TaW5Mo in Fmm2 by PBEsol => density of states within about 0.2 eV of the Fermi level 0.412 states/eV per atom
C20H17ClN2O4 in P1, #1 by LDA (remark: doubtful) => mean electron effective mass 5.96 m_e
Gd2Ni8AlGe in Immm, #71 by PET-OMat-S (machine-learned potential) (remark: without LO-TO splitting) => highest zone-center phonon frequency 381 cm-1
MgAl2PbO6 in R3, #146, cell parameters taken from MgAl2GeO6 by r2SCAN => mean distance to the nearest neighbour 1.857 Å, mean distance from the Pb site to its 6 nearest neighbours 2.145 Å
FeCuSbAsS6 in R3, #146 by HSE06 => density of states within about 0.2 eV of the Fermi level 0.182 states/eV per atom, spin polarisation near the Fermi level 55.69 %, largest spin moment on one atom 0.393 μB
ordered Hg0.75Zn0.25S0.25Te0.75 in R3m, #160, applied [11-20]–[0001] shear of +1.8% by r2SCANh => computed smallest direct gap 0.540 eV
TiCo8 in I4/mmm, #139, [001] axis strained uniaxially by -0.8% by PBEsol => lattice constant a 7.459 Å, lattice constant c 3.468 Å, density 8.940 g/cm³, mean distance to the nearest neighbour 2.398 Å, shortest distance from Ti to its first shell of neighbours 2.520 Å, longest distance from Ti to its first shell of neighbours 2.532 Å
Zr2Pd2InBi in I-42d, #122 by WC (remark: doubtful: it includes the strain energy of another functional's geometry) => formation energy -0.65 eV/atom
VZrCN in R3m, #160 by PBEsol => lowest optical phonon at the zone centre (negative if imaginary) 168.0 cm⁻¹
chalcopyrite AgAlSe2 in I-42d, #122 by PET-MAD-S 1.6 (machine-learned potential) => volume 24.6 Å³/atom; vs experimental value: volume = 23.83 Å³/atom (diffraction)
Ti4NiAg in P4/mmm, #123 by LDA => computed band gap 0.00 eV
PbCdSTe in R3m, #160, (0001) biaxial strain, ε = -1.5% by r2SCAN => volume 26.8 Å³/atom
SnAsS3 in C2/m by r2SCAN+rVV10 => mean distance from the Sn site to its 4 nearest neighbours 2.409 Å
V5Ge in Cmmm, +0.75% biaxial strain in the (100) plane by PBEsol => volume 13.2 Å³/atom
AlB4N5 in I-4, +3% uniaxial strain along [001] by r2SCAN => volume 6.8 Å³/atom
NaBa3Ta2O9 in P-3m1, #164, applied [1-100]–[11-20] shear of +5.4% by r2SCAN => mean distance to the nearest neighbour 2.156 Å, shortest distance from Na to its first shell of neighbours 2.218 Å, longest distance from Na to its first shell of neighbours 2.325 Å
TiC in P63/mmc, #194 by MEAM (force field) => volume 11.1 Å³/atom; vs experimental value: TiC (Fm-3m): volume = 10.13 Å³/atom (diffraction)
ordered HgS0.25Se0.25Te0.5 in Fmm2, #42 by r2SCAN => lattice constant a 8.963 Å, lattice constant b 8.967 Å, lattice constant c 12.59 Å, density 7.671 g/cm³, mean distance to the nearest neighbour 2.675 Å
ordered Sc2Cd0.5Zn0.5Cu in R-3m, #166, (0001) biaxial strain, ε = -0.75% by PET-OMat-S (machine-learned potential) => energy relative to the unstrained cell 1.028 meV/atom, mean in-plane stress, positive in tension -1.171 GPa
In2BSbAs2 in Imm2, #44 by PBEsol => formation energy 0.19 eV/atom
MgCu5Sn in P4/mmm, #123 by rVV10 => density of states within about 0.2 eV of the Fermi level 0.336 states/eV per atom
Mg3HgTeSe3 in Imm2 by mBEEF => volume 28.6 Å³/atom
PdCu in Pmmn, #59, cell parameters taken from PdAg by PBEsol (remark: doubtful: the average over energy may be far from the value at the Fermi level itself, and can even change the other way) => density of states within about 0.2 eV of the Fermi level 0.754 states/eV per atom
Hf2Si in I4/mcm, +3% uniaxial strain along [100] by HSE06 => density of states within about 0.2 eV of the Fermi level 0.238 states/eV per atom
Cr5NiTe8 in P2/m, -1.5% biaxial strain in the (001) plane, other dimensions held by HSE06 (remark: doubtful) => net magnetic moment 1.01 μB/atom
VNi6Si in P4/mmm by PET-OMat-S (machine-learned potential) => volume 10.9 Å³/atom
C5H5ClIAs in P21/m, #11, at a pressure of 2 GPa by HSE06+D3(BJ) (remark: doubtful) => hole mass (harmonic mean over directions) 2.065 m_e
BaSbO3 in Pm-3m, #221, at a pressure of 2 GPa by PET-OMAD-S (machine-learned potential) => bulk modulus 131 GPa
Cu2In3Sb2 in C2/m, #12 by PET-MAD-S 1.6 (machine-learned potential) => formation energy 0.08 eV/atom
Ca4TaNbO9 in P3c1 by r2SCAN => volume 13.5 Å³/atom
magnesiochromite (MgCr2O4) by PBEsol (remark: not the ground state) => bulk modulus 187 GPa; vs experimental value: bulk modulus = 189 GPa (spinel)
Mn4AlC2As in P-6m2, no spin by PBEsol => volume 10.6 Å³/atom